DFT results

## LiScSb (space group P4/nmm)
r²SCAN+rVV10 results
volume: 21 Å³/atom

## BiAsTe3 (space group R3m, no. 160)
r²SCAN+rVV10 results
volume: 32 Å³/atom

## BaLaH5 (space group I4_1md, no. 109)
r²SCAN results
volume: 14 Å³/atom

## Th4N3 (space group I4/mmm, no. 139)
r²SCAN results
volume: 19 Å³/atom

## hcp Pt (space group P6_3/mmc, no. 194), no spin
r²SCAN results
volume: 15 Å³/atom
observed: Pt (Fm-3m): volume = 15.08 Å³/atom (diffraction)

## YHf4N6 (space group C2/m, no. 12)
r²SCAN results
volume: 13 Å³/atom

## Re3Se7Br7 (space group P31c)
r²SCAN+rVV10 results
volume: 27 Å³/atom
observed: volume = 27.21 Å³/atom (diffraction)

## Li3Rh2Ga (space group Fddd, no. 70)
r²SCAN results
volume: 13 Å³/atom

## LiTi2N3 (space group Immm, no. 71)
r²SCAN results
volume: 9 Å³/atom

## Co4InGe6 (space group I-42m, no. 121)
r²SCAN results
volume: 15 Å³/atom

## Cs3InF6 (space group Fm-3m, no. 225)
r²SCAN+rVV10 results
volume: 22 Å³/atom

## Sc2SiTe (space group R-3m, no. 166)
r²SCAN+rVV10 results
volume: 23 Å³/atom

## HfMoNi6 (space group P-6m2, no. 187)
r²SCAN results
volume: 12 Å³/atom

## V7Ga (space group F4_132, no. 210)
r²SCAN results
volume: 13 Å³/atom

## Nb2MoRu (space group Fm-3m, no. 225)
r²SCAN results
volume: 16 Å³/atom

## ordered Mg0.8Cd0.2Te (space group P3m1, no. 156)
r²SCAN+rVV10 results
volume: 34 Å³/atom

## BeB2C2 (space group Pmmn, no. 59)
r²SCAN+rVV10 results
volume: 8 Å³/atom

## spinel MnGa2O4
r²SCAN+U results
volume: 11 Å³/atom

## Ba7Au4P (space group Cm)
r²SCAN results
volume: 40 Å³/atom

## PbSnTe2 (space group P4/mmm)
r²SCAN results
volume: 34 Å³/atom

## TiCu3Ag (space group Pnma), no spin
r²SCAN+rVV10 results
volume: 13 Å³/atom

## Sn3O4 (space group P2_1/c, no. 14)
r²SCAN results
volume: 17 Å³/atom

## tetragonal TiRh
r²SCAN results
volume: 15 Å³/atom
observed: volume = 14.95 Å³/atom (diffraction)

## Sr2Au3Sb (space group Fmmm)
r²SCAN results
volume: 27 Å³/atom